Simulation summary

Within HSE06, MoGeAs [P4/nmm] (on the lattice of NbGeAs) is found to have a computed band gap of 0.00 eV.
CsPbSb [R3m] was studied in HSE06, where its computed band gap equals 0.56 eV.
Within optPBE-vdW, Zr3MoW2Si3 [Amm2] is found to have a computed band gap of 0.00 eV.
W3Ta [R-3m] was studied in SOGGA, where its computed band gap equals 0.00 eV.
Within HISS, Cs3CuF6 [P-1] (at 2 GPa) is found to have a computed band gap of 4.87 eV.
Within LDA, GaGeS [C2/m] is found to have a computed band gap of 0.00 eV.
Within evGW0@r2SCAN, Ba2BeN2 [I4/mmm] (-0.75% uniaxial strain along [100]) is found to have a computed band gap of 1.57 eV.
Within r2SCAN, AgAl3As2Se2 [P-4m2] is found to have a computed band gap of 1.66 eV.
Within GW (G0W0 from r2SCAN), Ba2LaRuO6 [R-3] (+1.5% biaxial strain in the (0001) plane) (remark: not the ground state) is found to have a computed band gap of 1.87 eV.
chalcopyrite MgSiP2 [I-42d] (at 1.5 GPa) was studied in MN15, where its computed band gap equals 3.12 eV. As measured, MgSiP2 (chalcopyrite, I-42d) at ambient pressure has a band gap of 2.34 eV (UV-vis-NIR transmittance).
CdSiAs2 [I-42d] (on the lattice of ZnSiAs2) was studied in DD-r2SCANH, where its computed band gap equals 1.93 eV. Measurements on unstrained CdSiAs2 (chalcopyrite, I-42d) find a band gap of 1.55 eV (298 K, direct).
Within SCAN0, CsAg2Cl3 [Immm] (on the lattice of RbAg2Cl3) is found to have a computed band gap of 3.98 eV.
Within r2SCAN, MgCd3Se4 [Pmm2] is found to have a computed band gap of 1.50 eV.
Within SOGGA11-X, BaCaS2 [R-3m] is found to have a computed band gap of 4.88 eV.
Within r2SCAN, Ti2ZnN [P6_3/mmc] (+1.2% uniaxial strain along [1-100]) is found to have a computed band gap of 0.00 eV.
Within r2SCAN-L, Ta4Ge3Sn [Pm] is found to have a computed band gap of 0.00 eV.
Within HLE17, In2AlN3 [P3m1] is found to have a computed band gap of 0.79 eV.
Within ωB97X, GeSi2 [P-3m1] (at 1.5 GPa) is found to have a computed band gap of 5.28 eV.
La2SnSe4 [C2/m] was studied in r2SCAN, where its computed band gap equals 1.38 eV.
Within HSEsol+SOC, ScZrP [P4/nmm] (on the lattice of ScTiP) is found to have a computed band gap of 0.00 eV.
Within LDA, Ag2N2C2SO [Pm] is found to have a computed band gap of 1.89 eV.
Within vdW-DF-cx, Mg5STe4 [I-4m2] is found to have a computed band gap of 2.39 eV.
KLi4CuO2Se [P4/mmm] was studied in GW (G0W0 from r2SCAN), where its computed band gap equals 3.76 eV.
Mg3V2O8 [Cmce] was studied in r2SCAN+rVV10, where its computed band gap equals 3.73 eV. Experiment gives it an optical gap of 3.85 eV (fundamental absorption boundary, optical absorption).
MoNi5 [Cmmm] was studied in HSEsol, where its computed band gap equals 0.00 eV.
Within HSE06, Sn4Se3Te [R-3m] (-0.75% biaxial strain in the (0001) plane) is found to have a computed band gap of 0.00 eV.
B2NP [P-4m2] (at 6 GPa) was studied in HSE06, where its computed band gap equals 1.38 eV.
pyrite TiO2 was studied in HSE06, where its computed band gap equals 2.89 eV. Experimentally, TiO2 (phase not stated) has a band gap of 3.05 eV (at T above 800 K).
WMo2Cr [P4/mmm] was studied in LDA, where its computed band gap equals 0.00 eV.
Within HSE06+D3, In2Ga2S3Se [P3m1] (at 3 GPa) is found to have a computed band gap of 1.84 eV.
Within r2SCAN+D3(BJ), Mg2CdZnSe4 [R3m] is found to have a computed band gap of 0.76 eV.
dehydroxylated pyrophyllite (Al2Si4O11) [P-1] (+2.25% biaxial strain in the (001) plane, other dimensions held) was studied in GW (G0W0 from PBEsol), where its computed band gap equals 7.07 eV.